Computed values

## ZrTiO4 (Pc), -3.6% biaxial strain in the (010) plane, other dimensions held
LDA results
calculated lowest direct bandgap: 3.118 eV
measured: unstrained ZrTiO4 (alloy, Pbcn): band gap = 3.65 eV (diffuse reflectance at room temperature)

## CdBe3SSe3 (R3m)
PBEsol results
harmonic average of the effective mass of holes over crystal directions: 0.463 m_e
Hill shear modulus: 35.69 GPa
VRH-averaged elastic modulus E: 92.23 GPa
c11: 124.1 GPa
c12: 47.10 GPa

## AlB7P8 (Pmm2)
PBE+D3(BJ) results
atomic volume: 16.0 Å³/atom

## TiYAl2O6 (P4/mmm), at 20 GPa
PBEsol results
unit-cell parameter a: 3.548 angstrom
cell length c: 7.053 angstrom
volumetric mass density: 5.362 g/cm³
⟨d_NN⟩: 1.907 angstrom
Ti-site bond length averaged over the 12 nearest neighbours: 2.483 angstrom

## SnCSi14 (P-42m)
optB86b-vdW results
remark: doubtful: it includes the strain energy of another functional's geometry
E_form: 0.11 eV/atom

## MoReS4, sheet
LDA results
remark: doubtful: it includes the strain energy of another functional's geometry
E_form: -0.73 eV/atom

## CuBiOTe (P4/nmm), -0.5% biaxial strain in the (001) plane
PBEsol results
calculated electronic band gap: 0.00 eV
measured: unstrained CuBiOTe (P4/nmm): optical gap = 0.4 eV (optical absorption)

## InGa3Se2S2 (P3m1)
PET-OMAD-S+D3(BJ) (machine-learned potential) results
atomic volume: 22.7 Å³/atom

## SnO, nanosheet, -0.5% uniaxial strain along a shortest lattice vector
WC results
ionisation energy: 5.33 eV

## CdNiCl4 (I-4)
PBE results
density of states N(E) averaged over approximately E_F ± 0.2 eV: 0.891 states/eV per atom
near-E_F spin polarization: -100 %
maximum local spin moment: 1.455 Bohr magnetons

## Sr2Zr2Se3Te3 (Amm2)
PET-OMat-S (machine-learned potential) results
lowest optical-branch frequency at the BZ center (negative for an imaginary mode): -47.56 cm⁻¹

## BaTi3O6 (P4/mmm)
LDA results
remark: doubtful: it includes the strain energy of another functional's geometry
E_form: -3.02 eV/atom